DFT results

At the revPBE level, Cs2LiBiCl6 (P4/mmm, no. 123) (remark: doubtful: it includes the strain energy of another functional's geometry) shows a formation energy of -1.5 eV/atom.
According to MACE-MPA-0 (machine-learned potential), Li3Ge (Fm-3m) has a volume of 15 Å³/atom.
According to PBE+U, KNiGaF6 (Imma, no. 74) has a formation energy of -2.8 eV/atom.
Experiment gives V2O5 (P21/m) a highest zone-centre phonon of 1017 cm⁻¹ (powder, Raman spectroscopy). According to PBE+D3(BJ), beta-vanadium(V) oxide (P2_1/m, no. 11) (remark: without LO-TO splitting) has a highest zone-center phonon of 1068 cm-1.
According to MACE-MPA-0 (machine-learned potential), ordered Mg0.375Cd0.125Zn0.5Te (Pm, no. 6) has a shear modulus (Hill average) of 15.99 GPa, a Young's modulus (Hill average) of 42.27 GPa, a Poisson's ratio (Hill average) of 0.322, a longitudinal speed of sound in a polycrystal of 3.607 km/s, a transverse speed of sound in a polycrystal of 1.848 km/s and an elastic Debye temperature of 193.1 K.
Measurements on AlNbO4 (C2/m) find a = 12.156, b = 3.735, c = 6.489 Å (X-ray powder diffraction, on the paper's own axes). According to PBEsol, monoclinic aluminum niobate (C2/m, no. 12) has a lattice constant a of 12.15 Å, a lattice constant b of 3.764 Å, a lattice constant c of 6.474 Å, a density of 4.335 g/cm³, a mean distance to the nearest neighbour of 1.859 Å and a β of the conventional cell of 107.8 °.
At the WC level, α-quartz GeO2 (P3221) (-1.5% uniaxial strain along [1-100]) shows an electron effective mass of 0.40 m_e.
Experiment gives LiF (NaCl structure, Fm-3m) a band gap of 13.6 eV. At the PBEsol level, wurtzite lithium fluoride shows a calculated smallest direct gap of 7.649 eV.
At the r2SCAN+D3(BJ) level, YSc2AlN4 (I4/mmm, no. 139) shows an electron effective mass of 0.29 m_e.
At the PBEsol level, HfSn3O8 (Pmmm, no. 47) (at 3 GPa) shows a longest distance from O to its first shell of neighbours of 2.202 Å and a change in volume of -1.288 %.
At the PBEsol level, ordered Ga0.5Al0.5As (Cm, no. 8) (+0.75% uniaxial strain along [100]) shows a longest distance from Ga to its first shell of neighbours of 2.477 Å and a mean transverse strain of -0.156 %.
According to SCAN, Fe6GaAs (P-6m2, no. 187) (no spin) has a density of states within about 0.2 eV of the Fermi level of 2.363 states/eV per atom.
At the mBJ level, MgLaScO4 (I4mm) shows a hole mass (harmonic mean over directions) of 3.032 m_e.
At the LDA level, ordered GaTe0.25Se0.5S0.25 (P3m1, no. 156) (-1.2% biaxial strain in the (0001) plane) shows an energy relative to the unstrained cell of 2.509 meV/atom and a mean in-plane stress, positive in tension of -1.435 GPa.
At the HSE06@PBE level, CdZnS2 (P3m1) (+1.5% biaxial strain in the (11-20) plane) shows a calculated smallest direct gap of 2.235 eV.
According to MACE-MPA-0 (machine-learned potential), Hf4Zr2C3N3 (Cm) (-1.2% biaxial strain in the (010) plane) has a volume of 12 Å³/atom.
At the PET-OMat-S (machine-learned potential) level, WMoN (Imma, no. 74) (+3% shear strain between [100] and [001]) shows an energy relative to the unstrained cell of 4.445 meV/atom and a shear stress of 3.843 GPa.
According to PBEsol, KCaZrNbO6 (F-43m) has a lowest optical phonon at the zone centre (negative if imaginary) of -182.6 cm⁻¹.
According to PBE, tantalum carbide (TaC) (P6_3mc, no. 186) (started as P63mc (form 1)) has a calculated band gap of 0.0 eV.
At the GFN1-xTB (tight binding) level, TiO2 (P3121) shows an energy relative to the P6222 structure of 0.00 meV/atom.
At the PBEsol+D3 level, CaCdZnS3 (P3m1, no. 156) (remark: without LO-TO splitting) shows a highest zone-center phonon of 358 cm-1.
According to PBE, ordered Hg0.5Zn0.5Te (R3m, no. 160) (remark: without LO-TO splitting) has a highest zone-center phonon of 162 cm-1.
According to PBE, rocksalt lanthanum monotelluride (+1.5% biaxial strain in the (110) plane) has a density of states within about 0.2 eV of the Fermi level of 0.750 states/eV per atom and a mean Fermi velocity of 5.944 10⁵ m/s.
At the PBEsol level, Na2AgSbBr6 (Fm-3m) shows a hole mass (harmonic mean over directions) of 0.281 m_e.
At the PBE0@PBE level, rubidium hydroxide (RbOH) (Cmcm, no. 63) (+2% biaxial strain in the (001) plane) shows a calculated smallest direct gap of 5.291 eV.
Experimentally, unstrained CdTe (zincblende, F-43m) has a hole mass of 0.75 m_e. At the GLLB-SC level, zincblende cadmium telluride (+2.4% uniaxial strain along [110]) shows a hole mass (harmonic mean over directions) of 0.199 m_e.
According to MACE-MPA-0 (machine-learned potential), InAl2P3 (Pmm2, no. 25) (+3% uniaxial strain along [010], other dimensions held) has an energy relative to the unstrained cell of 9.380 meV/atom and a uniaxial stress, positive in tension of 4.352 GPa.
At the PBE level, lead hafnate (PbHfO3) (Amm2, no. 38) shows a density of 9.891 g/cm³, a mean distance to the nearest neighbour of 2.118 Å, a lattice constant a of 4.145 Å, a lattice constant b of 5.869 Å, a lattice constant c of 5.985 Å and a mean distance from the Hf site to its 4 nearest neighbours of 2.057 Å.
At the PBEsol level, LuSi2TaO8 (I-4m2, no. 119) (remark: without LO-TO splitting) shows a highest zone-center phonon of 1048 cm-1.
At the LDA+U level, YbTiWO6 (P4mm, no. 99) shows a volume of 12 Å³/atom.
At the PBEsol level, ordered Mg0.2Zn0.8O (P3m1, no. 156) (+1% biaxial strain in the (0001) plane, other dimensions held) shows a mean distance to the nearest neighbour of 1.986 Å, a shortest distance from Mg to its first shell of neighbours of 1.976 Å and a longest distance from Mg to its first shell of neighbours of 1.997 Å.
According to HSE06@PBE, a sheet of InGaO2 (remark: doubtful) has an ionization potential of 7.9 eV.